Calculated properties

Q: What does optPBE-vdW give for a Cl dopant on a S site (site 2 of 3) in hexagonal Mo3VS6Se2 (space group P-6m2) (1 in 18)?
A: The density of states within about 0.4 eV of the Fermi energy is 0.358 states/eV per atom, the electron spin polarization in an energy window around E_F is -9.85 %, the cell spin magnetic moment is 2.582 μB and the largest on-site spin moment is 0.862 μB.

Q: What does r2SCAN meta-GGA give for a Fe dopant on a Si site in hexagonal BaSi2 (space group P6/mmm) (1 in 24)?
A: The cell parameter a is 4.112 Å, the c is 5.157 Å, the average distance from the dopant site to its 3 nearest neighbors is 2.301 Å and the volume change per atom is -0.049 %.

Q: What does GW (G₀W₀@r2SCAN) give for a Be dopant on a Si site (4-fold site) in benitoite-type BaSi4O9 (1 in 8)?
A: The calculated largest gap near E_F is 3.473 eV and the calculated gap between the highest occupied and lowest unoccupied levels is 2.346 eV.

Q: What does DFT (PBEsol) give for monoclinic LaCu2F6 (space group C2/m) (remark: without LO-TO splitting)?
A: The highest-frequency Γ mode without LO–TO splitting is 442 cm^-1.

Task: estimate the PBEsol+DMFT result for RuIr3Co2 (space group P-1) (remark: not the ground state).
Answer: largest local d moment surviving at long times in the paramagnet 0.501 μB, max. instantaneous d moment 1.577 μB and quasiparticle mass renormalisation 1.486

As measured, V (Im-3m) has a volume of 13.89 Å³/atom (diffraction).
Task: estimate the MEAM (force field) result for cubic V (space group Fd-3m).
Answer: V/N 14.5 Å^3/atom

Task: estimate the DFT (PBEsol) result for a (110)-oriented slab of Sr2Cu (about 8 Å thick, with Au for the outermost Cu).
Answer: WF 2.63 eV

Q: What does HSE06 hybrid DFT give for the trigonal KFeMo2O8 (10-10) surface (space group P-3m1) (9.8 Å film)?
A: The largest on-site spin moment is 3.050 μB.